Simulation summary

Calculations on AlGeNi (F-43m) (at 8 GPa) with PET-OMAD-S (machine-learned potential) yield an atomic volume of 13.7 Å3/atom.
Calculations on N2OTaY (Pmc21) with evGW@r2SCAN yield a theoretical direct gap Eg,dir of 3.186 eV. In experiments on N2OTaY (alloy, Pnma), the band gap is 2.1 eV (diffuse reflectance).
With r2SCAN meta-GGA, we obtain for Ba3GeN (Pm-3m) (fixed Ba3SnN cell) a mean nearest-neighbour distance of 2.997 Å and a mean bond length between the Ge site and its 12 nearest neighbours of 3.914 Å.
With DFT (PBEsol), we obtain for GeO8Zr3 (I-42m) (remark: without LO-TO splitting) a highest phonon wavenumber at q = 0 (without LO–TO splitting) of 736 1/cm.
Calculations on As2B3GaPSb (Cm) with DFT-LDA yield an atomic volume of 15.8 Å3/atom.
Calculations on AsMn3Te4 (I-42m) with DFT (PBEsol) (remark: not the ground state) yield an atomic volume of 30.5 Å3/atom.
With DFT (PBEsol), we obtain for CaSn2Te3 (P-3m1) a harmonic average of the effective mass of holes over crystal directions of 0.113 m_0, a Hill-averaged shear modulus GH of 26.47 GPa, a Young's modulus (Voigt–Reuss–Hill average) of 66.33 GPa, an elastic constant C11 of 77.54 GPa and an elastic constant C12 of 20.78 GPa.
Calculations on MgS2SeZn2 (Imm2) with PET-OMat-S (machine-learned potential) yield a bulk modulus B of 59 GPa.
With r2SCAN meta-GGA, we obtain for NbSn2V5 (P-4m2) a ρ of 7.747 g/cm3, a mean nearest-neighbour distance of 2.513 Å, a lattice parameter a of 5.042 Å, a lattice parameter c of 4.933 Å and a mean bond length between the Nb site and its 2 nearest neighbours of 2.467 Å.
With r2SCAN meta-GGA, we obtain for CdPSb (I212121) a Hill-averaged shear modulus GH of 23.27 GPa, a Young's modulus (Voigt–Reuss–Hill average) of 58.58 GPa, an isotropic Poisson ratio (VRH) of 0.259, an isotropic aggregate VP of 3.603 km s⁻¹ and a S-wave velocity of the polycrystalline material of 2.055 km s⁻¹.
Calculations on MgTi (P4/nmm) with r2SCAN+D3(BJ)-ATM (remark: doubtful) yield a DOS within ~0.2 eV of EF of 0.513 states/eV per atom and a ⟨vF⟩ of 3.051 10⁵ m/s.
Calculations on B2CdO3S3Zr (P1) with HISS yield an atomic volume of 17.4 Å3/atom.
Calculations on ordered Mg0.5Hg0.5Te (Pmn21) (at 1 GPa) with OFR2 yield an atomic volume of 33.0 Å3/atom.
Calculations on As2CaRu2 (I4/mmm) with DFT (PBEsol) yield a room-temperature resistivity of 20.0 uOhm cm.
With r2SCAN meta-GGA, we obtain for ordered Bi2AsTe0.5Se1.5 (Cm) (remark: without LO-TO splitting) a highest phonon wavenumber at q = 0 (without LO–TO splitting) of 246 1/cm.
With RPA@PBEsol, we obtain for IrRh3 (Pm-3m) (remark: doubtful: it includes the strain energy of another functional's geometry) a formation energy per atom of 0.00 eV/atom.